[MS1] B2 PdMn (remark: not the ground state): volume = 14.8 Å3/atom; vs experiment: volume = 15.63 Å³/atom (diffraction)
[GGA-PBEsol] rubidium tantalum telluride Rb₃TaTe₄ (space group I4̄3m), +3.6% biaxial strain in the (001) plane: volume = 43.9 Å3/atom
[HSE] Li₅NI₂ (space group Immm): calculated Eg (direct) = 3.614 eV
[DFT-LDA] intermetallic HfAu₄Cd (space group C2/m), on the lattice of HfAu4Zn: calculated E_gap = 0.00 eV
[GGA-PBEsol] TiTaCo4Ni2 (space group Pmm2): volume = 11.4 Å3/atom
[MACE-MPA-0 (machine-learned potential)] intermetallic Ag₄Cd₅Al (space group P4/mmm): enthalpy of formation = -0.02 eV/atom
[r2SCAN+rVV10] CuCN (copper(I) cyanide) (space group R3m): volume = 14.8 Å3/atom
[MACE-MPA-0 (machine-learned potential)] Cr3B4 (space group Immm): volume = 7.9 Å3/atom; vs experiment: volume = 8.20 Å³/atom (diffraction)
[rVV10] TiPt2S3Se3 (space group P3m1): enthalpy of formation = -0.64 eV/atom
[r²SCAN] RbKH2S2O6 (space group P1), +3% uniaxial strain along [001], other dimensions held (remark: doubtful): direction-averaged hole mass mh (harmonic mean) = 4.641 m0
[rev-vdW-DF2] Se₂S (space group P2₁), -2.4% biaxial strain in the (001) plane (remark: doubtful: it relaxed to a cell whose proportions differ from the given one's by over 8%): direction-averaged hole mass mh (harmonic mean) = 0.552 m0, strain-induced change in total energy = 3.243 meV/atom, average in-plane normal stress (+ tensile, − compressive) = -0.806 GPa
[r²SCAN] magnesium molybdenum selenide MgMo₅Se₈ (space group F4̄3m): K0 = 107 GPa
[r2SCAN+D3(BJ)] TiP2O6F2 (space group P-3) (remark: doubtful): direction-averaged hole mass mh (harmonic mean) = 4.158 m0
[DFT-LDA] intermetallic Co₃Ni (space group P6̄m2), +0.5% biaxial strain in the (0001) plane: volume = 10.1 Å3/atom
[GGA-PBEsol] Hf2AlN (space group R-3m), on the lattice of Hf2GaN: DOS within ~0.2 eV of EF = 0.328 states/eV per atom, mean Fermi speed = 5.416 10⁵ m/s
[GGA-PBEsol] samarium nickel tin oxide Sm₂NiSnO₆ (space group P4/mmm): DOS within ~0.2 eV of EF = 1.732 states/eV per atom, spin polarization near EF = 93.78 %
[DFT-LDA] gallium bismuth selenide GaBiSe₂ (space group R3̄m): K0 = 49 GPa
[HSE] intermetallic Mo₃Ru₃AgAl (space group Pmm2), +4.5% shear strain between [010] and [001]: calculated E_gap = 0.00 eV
[r2SCAN+SOC] Re₃Se₂Te₄ (space group P6̄m2): DOS within ~0.2 eV of EF = 0.562 states/eV per atom, maximum local spin moment = 0.941 μ_B, maximum absolute m_orb over all atomic sites = 0.086 μ_B
[DFT-LDA] C₃₀H₁₆N₉ (space group P1̄): magnetic moment per atom = 0.00 μB/atom
[HSE] cesium rubidium nickel chloride CsRbNiCl₅ (space group Imm2): enthalpy of formation = -1.45 eV/atom
[GGA-PBEsol] PbZnSSe (space group R3m): volume = 21.9 Å3/atom
[HSE06+D3] C₁₃H₆F₃I₂N (space group P2₁2₁2₁), at 4 GPa: unit-cell parameter a = 3.792 Å, cell parameter along the b axis = 13.42 Å, cell length c = 22.32 Å, calculated density = 2.848 g/cm^3, mean nearest-neighbour distance = 1.280 Å, min. I–1NN distance = 2.048 Å; vs experiment: C13H6F3I2N (P212121): a = 4.229, b = 14.112, c = 23.312 Å (120 K, diffraction, on the paper's own axes)
[r2SCAN+D3(BJ)] Ti₃S₄Te₂ (space group P3m1): volume = 21.7 Å3/atom
[r²SCAN] ordered In₀.₆Ga₀.₄As₀.₄Sb₀.₆ (space group C2): volume = 29.8 Å3/atom
[DFT-LDA] MnMgTeO₆ (space group P312), at 4 GPa (remark: not the ground state): direction-averaged hole mass mh (harmonic mean) = 2.830 m0, maximum local spin moment = 2.554 μ_B
[GGA-PBEsol] tungsten vanadium oxide WV₃O₈ (space group Cmmm), -2% biaxial strain in the (001) plane: DOS within ~0.4 eV of EF = 0.495 states/eV per atom, spin polarization near EF = 62.14 %, maximum local spin moment = 1.500 μ_B, strain-induced change in total energy = 10.99 meV/atom, average in-plane normal stress (+ tensile, − compressive) = -8.406 GPa
[SevenNet-l3i5 (machine-learned potential)] Pd3Pt3NiSn (space group Amm2): enthalpy of formation = -0.26 eV/atom
[r²SCAN] Ru4PtGa5 (space group P4/mmm): DOS within ~0.2 eV of EF = 0.649 states/eV per atom, polycrystalline shear modulus in the Voigt-Reuss-Hill approximation = 83.18 GPa, E_VRH = 221.4 GPa, C11 = 301.0 GPa, C12 = 190.7 GPa, C13 = 163.3 GPa
[PET-OMat-S+D3(BJ) (machine-learned potential)] octafluoronaphthalene (C₁₀F₈), at 1.5 GPa (remark: without LO-TO splitting): highest phonon wavenumber at q = 0 (without LO–TO splitting) = 1614 cm^-1
[GGA-PBEsol] intermetallic CoNi₂Al₃ (space group P4/mmm): K0 = 179 GPa
[HSE06+D3(BJ)] Hf2TaS2Se4 (space group Cm): calculated E_gap = 0.00 eV